DFT results

When corundum-type Ga2O3 is calculated with PET-MAD-S 1.6 (machine-learned potential), the G_VRH is 99.50 GPa, the Hill-averaged Young's modulus is 259.7 GPa, the C11 is 395.9 GPa, the C12 is 176.9 GPa, the C13 is 125.1 GPa and the C33 is 361.6 GPa. Experimentally, Ga2O3 (R-3c) has a Young's modulus of 283.4 GPa (film, (0001) face, nanoindentation). Experimentally, Ga2O3 (β, C2/m) has a shear modulus of 88 GPa (Voigt average from measured single-crystal stiffnesses). When GeSi (space group P3m1, no. 156) is calculated with AM05, the lowest optical-branch frequency at the BZ center (negative for an imaginary mode) is 63.68 cm⁻¹. We ran DFT (PBE) on O2Ti (space group I41/amd, no. 141) (keeping the HfO2 lattice) (remark: without LO-TO splitting) and found that its maximum zone-center phonon frequency (no LO-TO splitting) is 464 cm⁻¹. As measured, unstrained O2Ti (rutile, P42/mnm) has a highest zone-centre phonon of 826 cm⁻¹ (B2g, highest Raman-active mode). When B2NSb (space group P3m1, no. 156) (under biaxial strain of +2% in the (0001) plane, other dimensions fixed) is calculated with SevenNet-0 (machine-learned potential) (remark: doubtful: it relaxed to a cell whose proportions differ from the given one's by over 8%), the total energy per atom referenced to zero strain is 9.629 meV/atom and the direction-averaged in-plane stress σip (positive for tension) is 6.293 GPa.